{"formula": "hexagonal Na3Sb", "sg": "P63/mmc", "case": "on the r2SCAN+rVV10 structure", "xc": "DD-r2SCANH with spin-orbit coupling", "calculated least direct gap [eV]": 1.33, "expt.": "band gap = 1.1 eV (hexagonal, Na3As type, n-type)"}
{"formula": "KAsSe2", "sg": "Cc", "case": "on the r2SCAN+rVV10 structure", "xc": "G0W0 from r2SCAN, plus r2SCAN's shift by spin-orbit coupling", "calculated least direct gap [eV]": 2.87}
{"formula": "rock-salt NaF", "case": "at the r2SCAN geometry", "xc": "r2SCANh", "calculated least direct gap [eV]": 8.33, "expt.": "band gap = 11.5 eV"}
{"formula": "La10OSe14", "sg": "I41/acd, #142", "xc": "HSE06", "calculated least direct gap [eV]": 2.33}
{"formula": "orthorhombic perovskite LaGaO3", "xc": "LAK", "calculated least direct gap [eV]": 4.51, "expt.": "band gap = 4.4 eV"}
{"formula": "CuCd(SeO3)2", "sg": "P21/c, #14", "xc": "PBE", "calculated least direct gap [eV]": 1.02}
{"formula": "wurtzite-stannite Cu2CdGeS4", "sg": "Pmn21, #31", "case": "at the r2SCAN geometry", "xc": "DD-r2SCANH with spin-orbit coupling", "calculated least direct gap [eV]": 1.68, "expt.": "band gap = 2.05 eV (orthorhombic wurtzite-like, quoted from earlier experiment)"}
{"formula": "La2O2(SO4)", "sg": "C2/c, #15", "xc": "PBE", "calculated least direct gap [eV]": 4.86, "expt.": "band gap = 5.3 eV (monoclinic)"}
{"formula": "Tm2CdS4", "sg": "Fd-3m, #227", "xc": "B3LYP", "remark": "4f levels left out", "calculated least direct gap [eV]": 2.51, "expt.": "optical gap = 2.4 eV (spinel, approximate, optical absorption)"}
{"formula": "modified-fluorite RuO2", "xc": "HSEsol", "calculated least direct gap [eV]": 1.25}
{"formula": "LaSbS2Br2", "sg": "P21/c, #14", "case": "geometry: r2SCAN-rVV10", "xc": "G0W0 from HSE06", "calculated least direct gap [eV]": 3.65}
{"formula": "Er3Al5O12", "sg": "Ia-3d", "xc": "MS2", "remark": "4f levels left out", "calculated least direct gap [eV]": 4.96}
{"formula": "monticellite (CaMgSiO4)", "xc": "MS2", "calculated least direct gap [eV]": 5.13}
{"formula": "pyrochlore La2Hf2O7", "sg": "Fd-3m", "xc": "BEEF-vdW", "calculated least direct gap [eV]": 4.10}
{"formula": "α-GeSe", "case": "geometry: r2SCAN-rVV10", "xc": "QSGW with the vertex", "calculated least direct gap [eV]": 1.64, "expt.": "smallest direct gap = 1.15 eV (single crystal, room-temperature absorption)"}
{"formula": "rock-salt NaBr", "sg": "Fm-3m, #225", "xc": "B3LYP", "calculated least direct gap [eV]": 5.57, "expt.": "band gap = 7.7 eV (single crystal)"}
{"formula": "iridarsenite (IrAs2)", "sg": "P21/c, #14", "xc": "revPBE+D3", "calculated least direct gap [eV]": 1.06}
{"formula": "RbSn2Br5", "sg": "I4/mcm, #140", "case": "geometry: r2SCAN-rVV10", "xc": "B3LYP", "calculated least direct gap [eV]": 3.70, "expt.": "optical gap = 3.08 eV (powder, 295 K, diffuse reflectance)"}
{"formula": "diaspore (AlO(OH))", "sg": "Pnma, #62", "xc": "HSE06+D3", "calculated least direct gap [eV]": 7.99}
{"formula": "Na5Al3F14", "sg": "P4/mnc", "xc": "vdW-DF3-opt2", "calculated least direct gap [eV]": 6.69}
{"formula": "SrGeO3", "sg": "Pm-3m, #221", "xc": "r2SCAN+D3", "calculated least direct gap [eV]": 1.84, "expt.": "smallest direct gap = 3.5 eV (cubic perovskite)"}
{"formula": "mullite-type Bi2Fe4O9", "xc": "HSE06+D3", "remark": "D3 may have made this false", "calculated least direct gap [eV]": 3.59, "expt.": "Bi2Fe4O9 (Pbam): smallest direct gap = 2.8 eV (film, optical)"}
{"formula": "spinel Sn3N4", "sg": "Fd-3m", "case": "on the r2SCAN structure", "xc": "G0W0 from PBE", "calculated least direct gap [eV]": 1.36, "expt.": "band gap = 1.55 eV (γ, spinel)"}
{"formula": "CsGeB3O7", "sg": "Pna21, #33", "xc": "r2SCAN0", "calculated least direct gap [eV]": 7.98, "expt.": "band gap = 5.76 eV"}
{"formula": "MgIn2S4", "sg": "Imma, #74", "xc": "BEEF-vdW", "calculated least direct gap [eV]": 0.94}
{"formula": "hexagonal GeO2", "xc": "B3LYP", "calculated least direct gap [eV]": 5.62, "expt.": "band gap = 6.6 eV (hexagonal, quartz type)"}
{"formula": "santarosaite (CuB2O4)", "xc": "r2SCANh", "calculated least direct gap [eV]": 2.96, "expt.": "band gap = 4.0 eV (tetragonal, single crystal, optical absorption)"}
{"formula": "Tl2Hg3Te4", "sg": "C2/c, #15", "case": "geometry: r2SCAN-rVV10", "xc": "r2SCAN with spin-orbit coupling", "calculated least direct gap [eV]": 0.84, "expt.": "optical gap = 0.9 eV (at an unstated temperature)"}
{"formula": "AgNbO3", "sg": "Pbcm, #57", "xc": "HSE06", "calculated least direct gap [eV]": 3.41, "expt.": "band gap = 2.8 eV (polycrystal, UV-vis absorption)"}
{"formula": "orthorhombic LaInO3", "case": "at the r2SCAN geometry", "xc": "QSGW with the vertex", "calculated least direct gap [eV]": 5.61}
{"formula": "defect chalcopyrite ZnGa2S4", "sg": "I-4, #82", "case": "at the r2SCAN geometry", "xc": "an optimally tuned hybrid with spin-orbit coupling", "calculated least direct gap [eV]": 4.04}
{"formula": "NaCl-type SrTe", "case": "geometry: r2SCAN-rVV10", "xc": "QSGW", "calculated least direct gap [eV]": 4.52, "expt.": "smallest direct gap = 3.6 eV (optical spectroscopy)"}